Calculated properties

1. BiCu4In4Sb3 (P-43m): r²SCAN-L (remark: doubtful) average DOS within approximately ±0.4 eV of the Fermi level 0.494 states/eV per atom
2. BiLi4RbCsSb (Pmm2): HSE06 largest Rb–ligand distance in the first coordination shell 4.158 Å
3. Cu2W (I4/mmm), in the TaCu2 lattice: TPSS average DOS within approximately ±0.2 eV of the Fermi level 0.576 states/eV per atom, average band velocity magnitude at EF 5.229 10⁵ m/s
4. SnLa2MgO6 (R-3): HSE06 mean atomic volume 12.8 A^3/atom
5. SrRuTeO6 (P312), at 20 GPa: MACE-MPA-0 (machine-learned potential) (remark: without LO-TO splitting) top zone-centre optical mode 700 cm-1
6. ZnBeGe2As4 (I-42m): PBEsol (remark: without LO-TO splitting) top zone-centre optical mode 531 cm-1
7. K3RbCs2TeS2Se3 (P1): r2SCAN hole effective mass mh* harmonically averaged over directions 2.874 m_0, highest zone-center phonon frequency of the computed cell 366.3 cm-1, Rb3K3TeS2Se3–Cs3K3TeS2Se3 mixing energy (R3 endmembers as reference) 1.852 meV atom⁻¹
8. Mg7S3SeTe3 (R3m): SG4 (remark: doubtful: it includes the strain energy of another functional's geometry) formation enthalpy -0.99 eV/atom
9. ZnCd3SeTe3 (R3m): r2SCAN electron effective mass 0.10 m_0
10. Zn4CdS5 (R3m): HSE06 calculated Eg (direct) 2.711 eV [observed: Zn4CdS5 (alloy, F-43m): band gap = 3.25 eV (film, 190 nm, optical absorption)]
11. CdSiN2 (I-42d), under an applied pressure of 10 GPa: HISS+SOC calculated bandgap energy 4.08 eV
12. Mo3Co (Immm), +0.5% [001] uniaxial strain: PBEsol net magnetization 0.32 Bohr magnetons per atom
13. YRu2Ge2 (I4/mmm), on the lattice of CaRu2Ge2: r2SCAN bulk resistivity × MFP, c direction 11.10 10⁻¹⁶ Ω m²
14. BiOsBa2O6 (R-3): SOGGA (remark: not the ground state) mean atomic volume 15.1 A^3/atom
15. Y4GaInAs6 (Cm): r²SCAN+SOC (remark: doubtful: it includes the strain energy of another functional's geometry) formation enthalpy -1.03 eV/atom
16. stannite-type CCdTS, +3.6% [100] uniaxial strain: B1WC calculated bandgap energy 1.04 eV [observed: unstrained Cu2CdSnS4 (I-42m): band gap = 1.38 eV]
17. CuRh2Hf3 (P4/mmm): r2SCAN average DOS within approximately ±0.2 eV of the Fermi level 0.701 states/eV per atom
18. In2GaBSb4 (Pmm2): PBEsol isotropic aggregate VS 2.143 km s⁻¹, θD^el 233.3 K
19. Au4Pd6EuLa (Immm): r2SCAN net magnetization 0.57 Bohr magnetons per atom
20. MgPbSn2Te4 (P2/m): r²SCAN0+SOC mean atomic volume 31.3 A^3/atom
21. dititanium nitride (Pmmn), in the Mo2N lattice: LDA average DOS within approximately ±0.2 eV of the Fermi level 0.882 states/eV per atom
22. chalcopyrite AIS (I-42d), +1.5% shear, axes [100] and [001]: r2SCAN lowest zone-center optical phonon frequency (negative if imaginary) 31.80 cm-1
23. zinc-blende boron monophosphide, -0.8% [001] uniaxial strain: r²SCAN+rVV10 energy difference ΔE with respect to the unstrained lattice 0.833 meV atom⁻¹, uniaxial stress (tension positive) -2.709 GPa
24. cesium hexachlorozirconate (P-3m1), +1.5% [1-100] uniaxial strain: r2SCAN lowest zone-center optical phonon frequency (negative if imaginary) 42.99 cm-1
25. SrMgSb (I4/mmm), on the lattice of CaMgSb: HSE06 average DOS within approximately ±0.2 eV of the Fermi level 0.182 states/eV per atom
26. Pt3PdTi4Ge4 (P-43m): BEEF-vdW hole effective mass mh* harmonically averaged over directions 0.715 m_0, Hill shear modulus 50.71 GPa, VRH Young's modulus 135.4 GPa, highest zone-center phonon frequency of the computed cell 267.9 cm-1, TiPtGe–TiPdGe mixing energy (F-43m endmembers as reference) 0.726 meV atom⁻¹, νH 0.335
27. CaGeP2O8 (C2/m): r2SCAN formation enthalpy -2.57 eV/atom
28. lithium manganese dioxide (P2/c): LDA largest local magnetic moment (spin contribution) 3.209 μB [observed: LiMnO2 (Pmmn): ordered moment = 3.69 μB (for Mn, 11 K, neutron powder diffraction)]
29. zinc aluminate spinel, -0.75% [111] uniaxial strain: PBEsol calculated bandgap energy 3.96 eV
30. AlIn3Mg2O8 (R-3m): PBEsol directionally averaged long-wavelength refractive index 1.964, Δn (ne − no) -0.014
31. GaHgBr (P3m1), in the HgGaCl lattice: TM average DOS within approximately ±0.2 eV of the Fermi level 0.042 states/eV per atom
32. LiNa3H4Se4 (P1): PBEsol+D3 electron effective mass 0.33 m_0